[rev-vdW-DF2] ZrHfS3Se (P3m1): atomic volume = 22.9 A^3/atom
[PET-OMAD-S (machine-learned potential)] SrCa2Ga4 (Immm), +3.6% biaxial strain in the (001) plane: atomic volume = 26.6 A^3/atom
[LDA] 1T-PtS2 (P-3m1), +3% biaxial strain in the (10-10) plane: atomic volume = 17.4 A^3/atom; vs lab value: unstrained PtS2 (P-3m1): volume 18.26 Å³/atom (diffraction)
[PBEsol] rhombohedral BaTiO3: atomic volume = 12.7 A^3/atom; vs lab value: volume 12.84 Å³/atom (diffraction)